- trigonal AlGaIn2P4 (P3m1): GAM cell volume per atom 23.4 Å3/atom
- orthorhombic LuO4Sb (Cmmm): r2SCAN meta-GGA crystallographic density Dx 7.753 g/cm3, mean nearest-neighbour distance 2.016 Å, cell parameter a 6.794 Å, cell length b 7.074 Å, c lattice constant 3.215 Å, average nearest-neighbor distance at the 6-coordinate Lu site 2.199 Å
- monoclinic AlAs2Ga (P2/m): r2SCAN meta-GGA crystallographic density Dx 4.364 g/cm3, mean nearest-neighbour distance 2.464 Å, cell parameter a 6.959 Å, cell length b 4.021 Å, c lattice constant 7.094 Å, angle β between the conventional lattice vectors a and c 109.1 °
- rhombohedral N2SiZn (R3m), -0.5% biaxial strain parallel to (10-10): ωB97X theoretical band gap 7.31 eV
- cristobalite-like BO4P: vdW-DF3-opt1 cell volume per atom 10.4 Å3/atom [observed: volume = 10.38 Å³/atom (diffraction)]
- monoclinic Ca2CoNi2 (C2/m): GGA-PBEsol (remark: not the ground state) B0 75 GPa
- KNaMgSiS4 (I222): GGA-PBEsol static relative permittivity 11.5
- trigonal Cd2Pb4Se5Te (P-3m1), -0.75% biaxial strain parallel to (0001): r2SCAN meta-GGA (remark: without LO-TO splitting) top zone-centre optical mode 157 cm⁻¹
- Zn4SSe2Te (I-42m), -2% uniaxial strain along [001]: DFT-LDA cell volume per atom 22.1 Å3/atom
- Hf2TiSnSe8 (C2/m): r2SCAN meta-GGA (remark: doubtful: it includes the strain energy of another functional's geometry) ΔEf -1.17 eV/atom
- tetragonal Au4La (I4/mmm): WC DOS within ~0.2 eV of EF 0.362 states/eV per atom
- zinc-blende CdS, +1% uniaxial strain parallel to [001]: GGA-PBEsol lowest optical phonon frequency at Γ (imaginary shown as negative) 231.0 cm⁻¹, orientation-averaged phonon thermal conductivity at room temperature 15.77 W/mK, κ_lat ⊥ c at room temperature 15.65 W/mK, κph ∥ c at room temperature 16.00 W/mK, directionally averaged lattice thermal conductivity at room temperature without isotope scattering 16.62 W/mK [observed: unstrained CdS (P63mc): thermal conductivity = 20 W/(m K) (283 K, handbook value); unstrained CdS (greenockite, P63mc): thermal conductivity = 14 W/(m K) (in the basal plane), thermal conductivity = 16 W/(m K) (along c)]